Calculated properties

Calculations on LuScAl2O6 (P4/mmm) with r2SCAN+rVV10 yield a reciprocal of the direction-averaged inverse hole effective mass of 0.697 m₀.
With LDA, we obtain for a sheet of ZrSSe (+1% in-plane biaxial strain) a lowest q = 0 optical phonon frequency ν_opt (minus sign if imaginary) of 115.8 1/cm.
Calculations on MgSn5O6 (Pm) (at 2.5 GPa) with r2SCAN+D3(BJ) yield a unit-cell edge length a of 5.640 Å, a b of 3.159 Å, a length of lattice vector c of 11.59 Å, a ρ_calc of 5.849 g/cc and an average distance from each atom to its closest neighbor of 2.064 Å.
Calculations on CrBr3 (R-3, #148) (biaxial ε∥ = -1%, (0001) plane) with r2SCAN+rVV10 yield a maximum spin magnetic moment on a single atom of 3.036 Bohr magnetons. In the lab, unstrained CrBr3 (rhombohedral layered, R-3) shows an ordered moment of 2.74 μB (for Cr, 6 K, neutron powder diffraction).